{"formula": "CoNi4Pd5", "sg": "P-6m2", "xc": "PBE", "remark": "doubtful: it includes the strain energy of another functional's geometry", "formation energy from the elements [eV/atom]": 0.19}
{"formula": "Co3Pt2Ni2", "sg": "I4/mmm, No. 139", "xc": "PBEsol", "net spin moment [Bohr magnetons per atom]": 1.02}
{"formula": "MgCd4Se2Te3", "sg": "I-4m2, No. 119", "case": "under uniaxial strain of +0.75% in the [110] direction", "xc": "PBEsol", "atomic volume [Å3/atom]": 31.3}
{"formula": "YLaO3", "sg": "P3m1, No. 156", "xc": "SevenNet-l3i5 (machine-learned potential)", "atomic volume [Å3/atom]": 15.3}
{"formula": "GaGeTaO6", "sg": "P42nm, No. 102", "case": "under 7.5 GPa pressure", "xc": "HSE06@PBE", "theoretical minimum direct band gap [eV]": 4.098}
{"formula": "Co2GeSi", "sg": "P21, No. 4", "case": "+1% isotropic strain within the (001) plane", "xc": "PBEsol", "unit-cell edge length a [Å]": 4.519, "cell parameter along the b axis [Å]": 4.521, "lattice parameter c [Å]": 4.448, "density ρ [g/cm³]": 7.988, "mean nearest-neighbour distance [Å]": 2.324, "min. Si–1NN distance [Å]": 2.298}
{"formula": "Ir2Ni2SiGe", "sg": "P3m1, No. 156", "case": "under 2.5 GPa pressure", "xc": "r²SCAN", "average DOS within approximately ±0.2 eV of the Fermi level [states/eV per atom]": 0.572}
{"formula": "Ga3ScO6", "sg": "R32, No. 155", "xc": "GFN1-xTB (tight binding)", "isotropic shear modulus μ (Hill approximation) [GPa]": 36.75, "VRH Young's modulus [GPa]": 100.9, "highest Γ-point phonon frequency of the simulation cell [cm^-1]": 590.4, "energy relative to the R3 ordering with 50% unlike pairs [meV/atom]": 41.28, "Poisson's ratio ν_H in the Hill approximation": 0.372, "longitudinal wave velocity of the polycrystalline aggregate [km/s]": 5.613}
{"formula": "tungstic oxide (WO3)", "sg": "Pm-3m, No. 221", "case": "under uniaxial strain of -2.4% in the [111] direction", "xc": "GW (G₀W₀@PBEsol)", "theoretical bandgap energy [eV]": 1.14, "measured": "WO3 (P21/c): band gap = 2.7 eV (n-type)"}
{"formula": "β-lead(IV) oxide", "sg": "P42/mnm, No. 136", "case": "under uniaxial strain of -3% in the [001] direction", "xc": "PW91", "remark": "without LO-TO splitting", "highest optical phonon frequency at Γ [cm^-1]": 571, "measured": "unstrained PbO2 (P42/mnm): highest zone-centre phonon = 653 cm⁻¹ (Raman)"}
{"formula": "Pt3Ni5Si4", "sg": "P3m1, No. 156", "xc": "PET-OMat-S (machine-learned potential)", "lowest optical-branch frequency at the BZ center (negative for an imaginary mode) [cm^-1]": 47.92}
{"formula": "In2O3", "sg": "Pbcn", "case": "-3.6% uniaxial strain along [001]", "xc": "PBEsol", "electron effective mass [mₑ]": 0.14, "measured": "unstrained In2O3 (Ia-3): electron mass = 0.3 m_e (density-of-states)"}
{"formula": "WMoS3Se", "sg": "P3m1, No. 156", "case": "under uniaxial strain of -4.5% in the [0001] direction", "xc": "PBE+D3(BJ)", "unit-cell edge length a [Å]": 3.191, "lattice parameter c [Å]": 11.70, "density ρ [g/cm³]": 7.320, "mean nearest-neighbour distance [Å]": 2.421, "min. S–1NN distance [Å]": 2.401, "distance from sulfur to the furthest atom in its first coordination sphere [Å]": 2.402}
{"formula": "WMoO6", "sg": "P4cc, No. 103", "xc": "PBEsol", "lowest optical-branch frequency at the BZ center (negative for an imaginary mode) [cm^-1]": -189.0}
{"formula": "SiO2", "sg": "Imma", "case": "-0.8% biaxial strain in the (100) plane", "xc": "r²SCAN", "electron effective mass [mₑ]": 0.63, "measured": "SiO2 (amorphous): electron mass = 0.5 m_e (film, tunnelling effective mass, thermally grown thin oxide, Fowler-Nordheim tunnelling)"}
{"formula": "BaVSe3", "sg": "P63/mmc, No. 194", "case": "collinear AFM, moments changing sign from one (0001) plane to the next", "xc": "PBEsol", "density ρ [g/cm³]": 5.969, "mean nearest-neighbour distance [Å]": 2.684}